Calculated properties

According to GGA-PBEsol, lithium zirconium nitride (space group P-3m1, No. 164) (uniaxial strain ∥ [11-20]: +2%) (remark: without LO-TO splitting) has a highest zone-center phonon of 620 cm⁻¹.
According to SevenNet-l3i5 (machine-learned potential), W2IrCu (space group Pmm2) (remark: without LO-TO splitting) has a highest zone-center phonon of 223 cm⁻¹.
At the GGA-PBEsol level, cristobalite-type boron arsenate (space group I-4, No. 82) (at 2.5 GPa) (remark: without LO-TO splitting) shows a highest zone-center phonon of 937 cm⁻¹.
At the GGA-PBEsol level, MgCu2-type HfMo2 (remark: without LO-TO splitting) shows a highest zone-center phonon of 346 cm⁻¹.
According to PET-OMAD-S (machine-learned potential), alpha-cristobalite SiO2 (space group P41212) (at 1.5 GPa) (remark: without LO-TO splitting) has a highest zone-center phonon of 1141 cm⁻¹. In experiments on SiO2 (P41212) at ambient pressure, the highest zone-centre phonon is 1196 cm⁻¹ (powder, infrared spectroscopy).
At the SevenNet-0 (machine-learned potential) level, HfMoVC2 (space group R3m) (remark: without LO-TO splitting) shows a highest zone-center phonon of 625 cm⁻¹.
At the GGA-PBEsol level, ScInN2 (space group P4/mmm) (at 6 GPa) (remark: without LO-TO splitting) shows a highest zone-center phonon of 532 cm⁻¹.
At the GGA-PBEsol level, B1 zirconium carbide (-1.5% equibiaxial strain in (001)) (remark: without LO-TO splitting) shows a highest zone-center phonon of 485 cm⁻¹. Measurements on unstrained ZrC (Fm-3m) find a zone-centre TO phonon of 13 THz (zone-centre optical mode, TO and LO not distinguished).
At the GGA-PBEsol level, GaInN2 (space group I-42d, No. 122) (remark: without LO-TO splitting) shows a highest zone-center phonon of 631 cm⁻¹.
At the GGA-PBEsol level, MgPb2S2Se (space group I4/mmm, No. 139) (remark: without LO-TO splitting) shows a highest zone-center phonon of 267 cm⁻¹.
At the PET-OMAD-S (machine-learned potential) level, Al3PSb2 (space group Imm2, No. 44) (remark: without LO-TO splitting) shows a highest zone-center phonon of 406 cm⁻¹.
At the PET-OMat-S (machine-learned potential) level, B2 IrAl (remark: without LO-TO splitting) shows a highest zone-center phonon of 279 cm⁻¹.
At the GGA-PBEsol level, rutile zinc fluoride (space group P42/mnm, No. 136) (at 3 GPa) (remark: without LO-TO splitting) shows a highest zone-center phonon of 530 cm⁻¹. Experiment gives ZnF2 (rutile, P42/mnm) at ambient pressure a highest zone-centre phonon of 522 cm⁻¹ (B2g Raman).
At the SevenNet-l3i5 (machine-learned potential) level, Ru5Ir (space group R32, No. 155) (remark: without LO-TO splitting) shows a highest zone-center phonon of 223 cm⁻¹.
At the LDA level, fluorite-type niobium dihydride (remark: without LO-TO splitting) shows a highest zone-center phonon of 1316 cm⁻¹.
At the r²SCAN level, Cu3Au-type PtCu3 (remark: without LO-TO splitting) shows a highest zone-center phonon of 233 cm⁻¹.
At the GGA-PBEsol level, rock-salt strontium telluride (space group Fm-3m, No. 225) (uniaxial strain ∥ [001]: -1%) (remark: without LO-TO splitting) shows a highest zone-center phonon of 129 cm⁻¹.
At the GGA-PBEsol level, B3 beryllium sulfide (uniaxial strain ∥ [111]: +1.6%) (remark: without LO-TO splitting) shows a highest zone-center phonon of 574 cm⁻¹.
At the GGA-PBEsol level, Nb2W2C3 (space group I4/mmm, No. 139) (remark: without LO-TO splitting) shows a highest zone-center phonon of 722 cm⁻¹.
According to GGA-PBEsol, ZrSiO4 (space group I41/amd) (remark: without LO-TO splitting) has a highest zone-center phonon of 999 cm⁻¹. In experiments on ZrSiO4 (I41/amd), the highest zone-centre phonon is 1008 cm⁻¹ (zircon, tetragonal, Raman spectroscopy).
At the MACE-MPA-0 (machine-learned potential) level, HfZrGeSi (space group P4/mmm, No. 123) (remark: without LO-TO splitting) shows a highest zone-center phonon of 304 cm⁻¹.
According to GGA-PBEsol, NiTi2 (space group P-3m1, No. 164) (remark: without LO-TO splitting) has a highest zone-center phonon of 285 cm⁻¹.
According to GGA-PBEsol, LiPdGa2 (space group Fm-3m, No. 225) (remark: without LO-TO splitting) has a highest zone-center phonon of 358 cm⁻¹.
At the PET-OMAD-S+D3(BJ) (machine-learned potential) level, LuVS4 (space group I41/amd, No. 141) (remark: without LO-TO splitting) shows a highest zone-center phonon of 518 cm⁻¹.
According to MACE-MPA-0 (machine-learned potential), GaBAsSb (space group R3m, No. 160) (remark: without LO-TO splitting) has a highest zone-center phonon of 395 cm⁻¹.
According to PET-OMAD-S (machine-learned potential), strontium monosilicide (space group Cmcm, No. 63) (remark: without LO-TO splitting) has a highest zone-center phonon of 355 cm⁻¹.
At the PET-OMAD-S (machine-learned potential) level, tetragonal potassium bifluoride (at 4 GPa) (remark: without LO-TO splitting) shows a highest zone-center phonon of 1718 cm⁻¹. Measurements on KHF2 (I4/mcm) at ambient pressure find a highest zone-centre phonon of 1450 cm⁻¹ (infrared absorption between 90 and 293 K).
According to GGA-PBEsol, half-Heusler zirconium nickel tin (space group F-43m, No. 216) (remark: without LO-TO splitting) has a highest zone-center phonon of 231 cm⁻¹.
At the GGA-PBEsol level, soda niter (sodium nitrate) (remark: without LO-TO splitting) shows a highest zone-center phonon of 1412 cm⁻¹. Experiment gives NaNO3 (R-3c) a highest zone-centre phonon of 1384 cm⁻¹ (powder, film, micro-Raman).
According to GGA-PBEsol, rock-salt CaTe (space group Fm-3m) (at 6 GPa) (remark: without LO-TO splitting) has a highest zone-center phonon of 204 cm⁻¹.
According to PET-OMAD-S (machine-learned potential), 2H-silicon (remark: without LO-TO splitting) has a highest zone-center phonon of 500 cm⁻¹. As measured, it has a highest zone-centre phonon of 516 cm⁻¹ (4-layer polytype, powder, Raman at room temperature).
According to GGA-PBE, HfZrCN (space group P4/mmm, No. 123) (remark: without LO-TO splitting) has a highest zone-center phonon of 538 cm⁻¹.